## Ba2Rh (P-3m1), on the lattice of Ba2Au
PET-OMAD-S (machine-learned potential) results
remark: without LO-TO splitting
maximum zone-center phonon frequency (no LO-TO splitting): 87 cm⁻¹

## GeSi7 (P-43m), under uniaxial strain of +2.4% in the [111] direction, other dimensions fixed
DFT-HSE06 results
calculated lowest direct bandgap: 0.935 eV

## BaNiSnGe2 (I4mm)
AM05 results
E_form: -0.48 eV per atom

## Gd4P3Sb (Cmmm)
rVV10+U results
average DOS within approximately ±0.2 eV of the Fermi level: 0.129 states/eV per atom
spin polarisation of the electronic states near the Fermi level: 13.18 %
maximum atom-resolved spin moment: 6.866 μ_B

## HgZn2CdSSe3 (Cm), +0.75% biaxial strain in the (001) plane
PET-OMat-S (machine-learned potential) results
remark: without LO-TO splitting
maximum zone-center phonon frequency (no LO-TO splitting): 251 cm⁻¹

## Cu2CdHfSe2Te2 (Fmm2)
DFT-PBEsol results
electron effective mass: 0.58 m_0

## enargite-type copper thiophosphate, (001) in-plane biaxial strain of +0.8%
PET-MAD-S 1.6 (machine-learned potential) results
cell volume per atom: 17.4 A^3/atom
measured: unstrained Cu3PS4 (Pmn21): volume = 17.52 Å³/atom (diffraction)

## LaCuSb (P-6m2), at the lattice parameters of LaPtSb
DFT-HSE06 results
remark: without LO-TO splitting
maximum zone-center phonon frequency (no LO-TO splitting): 178 cm⁻¹

## Ag2AlBS4 (I-4), (001) in-plane biaxial strain of -0.75%
DFT-r2SCAN results
lattice strain perpendicular to the (001) planes: 1.043 %

## NbW2MoSi8 (Cmmm)
MS0 results
E_form: -0.21 eV per atom

## AlBN2 (Pmc21), (001) in-plane biaxial strain of +0.5%
DFT-PBEsol results
elastic strain energy: 0.677 meV per atom
mean biaxial stress (tension positive): 2.792 GPa

## RuCo2Ni2 (C2/m)
optB88-vdW results
average DOS within approximately ±0.4 eV of the Fermi level: 1.365 states/eV per atom
spin polarisation of the electronic states near the Fermi level: -32.92 %
maximum atom-resolved spin moment: 1.647 μ_B

## Zr2RuSi2 (P4/mbm)
DFT (LDA) results
average DOS within approximately ±0.2 eV of the Fermi level: 0.369 states/eV per atom

## Cd2Mg3ZnS6 (P1)
DFT-HSE06 results
cell volume per atom: 23.1 A^3/atom

## Ta2VMnCo2 (C2/m)
optB88-vdW results
average DOS within approximately ±0.2 eV of the Fermi level: 1.291 states/eV per atom
spin polarisation of the electronic states near the Fermi level: -9.92 %
maximum atom-resolved spin moment: 1.027 μ_B

## K2PtCl6-type rubidium hexachlorotitanate
DFT-r2SCAN results
cell volume per atom: 27.8 A^3/atom
measured: volume = 27.13 Å³/atom (diffraction)